First-principles data

* h-Al2Ti, (100) in-plane biaxial strain of -3%: r2SCAN meta-GGA average volume per atom 15.1 Å3/atom; vs observed: unstrained Al2Ti (Cmmm): volume 16.09 Å³/atom (diffraction)
* InFeVBr6 (indium iron vanadium bromide) [P312, trigonal]: r2SCAN meta-GGA (remark: not the ground state) average volume per atom 29.6 Å3/atom
* zinc-blende ZnTe: revTPSS average volume per atom 28.0 Å3/atom; vs observed: volume 28.22 Å³/atom (diffraction)
* CdAlSbO [Cm]: HSE06 hybrid DFT average volume per atom 22.6 Å3/atom
* ZnCdAs4 [P2/m]: DFT-LDA average volume per atom 19.4 Å3/atom
* barium fluorotitanate [R-3m, rhombohedral]: PET-OMat-S (machine-learned potential) average volume per atom 15.0 Å3/atom
* PbSn4S5 (lead tin sulfide) [R-3m, rhombohedral]: r2SCAN meta-GGA average volume per atom 24.9 Å3/atom
* intermetallic CrNiIrPt [Pmmm, orthorhombic]: DFT (PBEsol) average volume per atom 12.9 Å3/atom